orthorhombic Co4 Ni1 Si10 (Immm, no. 71), biaxial ε$_{∥}$ = -1.6%, (001) plane | MACE-MPA-0 (machine-learned potential) | average volume per atom 12.8 A^3/atom
tetragonal BaTiO3 (P4mm), at 8 GPa | DFT (LDA) | computed lowest direct bandgap 1.939 eV [measured: BaTiO3 (tetragonal, P4mm) at ambient pressure: smallest direct gap = 3.13 eV (single crystal, 298 K, from k^2 extrapolation, optical absorption edge)]
rhombohedral As1 F1 Hg2 (R3m, no. 160), pressurized to 2 GPa | LDA (VWN) | electronic density of states near the Fermi level (within about 0.2 eV) 0.225 states/eV per atom | Fermi velocity averaged over the Fermi surface 5.039 10⁵ m/s
tetragonal Ge1 Nb1 Se8 Si1 Y1 (I$\bar{4}$m2, no. 119) | DFT-r2SCAN | E$_{f}$ -0.71 eV/atom
4H-ZnS | HSE06@PBE | computed band gap E$_{g}$ 3.17 eV [measured: band gap = 3.85 eV (4H)]
TlTi5S8 (C2/m), -1.2% biaxial strain in the (001) plane | PET-OMAD-S (machine-learned potential) | strain-induced change in total energy 1.616 meV per atom | mean biaxial stress (tension positive) -1.273 GPa
rhombohedral ordered In$_{0.5}$Al$_{0.5}$P (R3m, no. 160), biaxial ε$_{∥}$ = -1%, (0001) plane | PET-OMat-S (machine-learned potential) | average volume per atom 23.2 A^3/atom
NaNbO3 (Pnma) | DFT (LDA) | total energy with respect to the Pm$\bar{3}$m structure -33.05 meV per atom
Ge1 Se1, 2D slab | DFT-PBEsol | electron affinity 3.44 eV
trigonal Ga1 N3 Sc2 (P$\bar{3}$m1, no. 164), constrained to the Sc$_{2}$AlN$_{3}$ lattice | SevenNet-0 (machine-learned potential) | bulk modulus B$_{0}$ 254 GPa
orthorhombic As2 In7 P5 (Imm2, no. 44), ordered Imm2 structure with 29% unlike-atom pairs | PBE+D3 | E$_{f}$ -0.25 eV/atom
wurtzite CdSe (P63mc) | revTPSS | E$_{f}$ -0.55 eV/atom [measured: formation enthalpy = -143.1 kJ/mol (α, 298.15 K, selected value from second and third law evaluations, vapour pressure and EMF)]
cubic Mg1 Mn2 S4 (Fd$\bar{3}$m, no. 227), under uniaxial strain of -4.5% in the [110] direction, other dimensions fixed | DFT (LDA) | net magnetic moment μ 0.57 Bohr magnetons per atom
tetragonal Mg5 O7 Zn2 (I4/mmm, no. 139), under uniaxial strain of +2.4% in the [001] direction, other dimensions fixed | DFT-PBE | m$_{h}$* (harmonic average over directions) 0.861 m0 | strain-induced change in total energy 3.854 meV per atom | uniaxial tensile stress (negative in compression) 5.343 GPa
orthorhombic Co3 Ni2 Si10 (Immm, no. 71), biaxial ε$_{∥}$ = +1.5%, (001) plane | DFT-PBEsol | maximum first-shell bond length around cobalt 2.325 Å | strain component in the direction normal to (001) -1.176 %
trigonal S1 Se1 W1 (P$\bar{3}$m1, no. 164) | PBE+D3(BJ) | lowest optical phonon frequency at Γ (imaginary shown as negative) 27.89 1/cm
orthorhombic Br1 F1 Tl2 (Amm2, no. 38), pressurized to 8 GPa | PET-MAD-S 1.6 (machine-learned potential) | average volume per atom 22.5 A^3/atom
monoclinic Mo5 N6 W1 (C2/m, no. 12), uniaxial strain ∥ [001]: +3% | DFT-PBEsol | electronic density of states near the Fermi level (within about 0.4 eV) 0.495 states/eV per atom | strain-induced change in total energy 18.48 meV per atom | uniaxial tensile stress (negative in compression) 20.13 GPa
hexagonal Se1 Te1 Ti1 (P$\bar{6}$m2, no. 187) | PBE+D3(BJ) | average volume per atom 23.3 A^3/atom
trigonal Cd5 Hg1 S3 Te3 (P3m1, no. 156) | DFT-PBE | average volume per atom 31.2 A^3/atom
orthorhombic Co1 Pd1 (Cmmm, no. 65) | DFT-PBEsol | electronic density of states near the Fermi level (within about 0.2 eV) 0.991 states/eV per atom | spin polarization near E$_{F}$ -73.27 % | maximum local spin moment 1.886 Bohr magnetons [measured: Co1 Pd1 (alloy, Fm-3m): ordered moment = 2 μB (for Co, neutron diffuse scattering)]
BaSrHfZrO6 (R-3m), -2% uniaxial strain along [1-100] | DFT-PBEsol | m$_{h}$* (harmonic average over directions) 1.181 m0 | strain-induced change in total energy 4.436 meV per atom | uniaxial tensile stress (negative in compression) -4.949 GPa
Fe3CoB4 (Imm2), +1% uniaxial strain along [100] | revPBE | net magnetic moment μ 0.56 Bohr magnetons per atom
orthorhombic Cs1 P2 S6 Tl1 (Imm2, no. 44), biaxial ε$_{∥}$ = -1.2%, (100) plane | DFT-PBEsol | strain-induced change in total energy 0.932 meV per atom | mean biaxial stress (tension positive) -0.404 GPa
AuFeV2O7 (C2) | PET-OMat-S (machine-learned potential) | G$_{H}$ 38.10 GPa | VRH-averaged elastic modulus E 97.76 GPa
ordered SnSe$_{1.5}$Te$_{0.5}$, 2D slab | DFT-PBE | computed band gap E$_{g}$ 0.00 eV
ilmenite MgSnO$_{3}$ | TPSS (remark: doubtful: it includes the strain energy of another functional's geometry) | E$_{f}$ -2.23 eV/atom
Pt (Fm-3m) | DFT-PBEsol | average volume per atom 15.0 A^3/atom [measured: volume = 15.09 Å³/atom (diffraction)]
tetragonal B2 Hf2 Ir3 Pt3 (P4mm, no. 99) | DFT-PBEsol | electronic density of states near the Fermi level (within about 0.2 eV) 0.392 states/eV per atom
Ni3SeO6 (R3) | DFT-PBEsol | maximum local spin moment 1.365 Bohr magnetons
monoclinic Ge1 Ni3 Si2 (Pm, no. 6), uniaxial strain ∥ [001]: +1% | DFT-r2SCAN | unit-cell edge length a 5.725 Å | b lattice parameter 3.095 Å | unit-cell parameter c 8.069 Å | volumetric mass density 7.083 g/cm3 | average nearest-neighbor distance 2.328 Å | minimum distance from Ni to its nearest neighbors 2.300 Å
zinc-blende GaN (F-43m), +1.5% uniaxial strain along [111] | DFT (LDA) | average volume per atom 11.3 A^3/atom [measured: unstrained GaN (P63mc): volume = 11.52 Å³/atom (diffraction)]